KInP2S7 (C2): theory against experiment

### Volume
| source | value | notes |
|---|---|---|
| r2SCAN+D3(BJ) | 24.58 Å³/atom | calculated |
| LDA | 23.24 Å³/atom | calculated |
| optB88-vdW | 24.68 Å³/atom | calculated |
| MACE-MPA-0 (machine-learned potential) | 26.48 Å³/atom | calculated |
| PET-OMat-S (machine-learned potential) | 26.87 Å³/atom | calculated |
| r2SCAN+rVV10 | 24.62 Å³/atom | calculated |
| r²SCAN | 25.64 Å³/atom | calculated |
| HSE06 | 26.52 Å³/atom | calculated |
| PBEsol | 24.73 Å³/atom | calculated |
| PBE | 27.39 Å³/atom | calculated |
| lab | 24.74 Å³/atom | diffraction |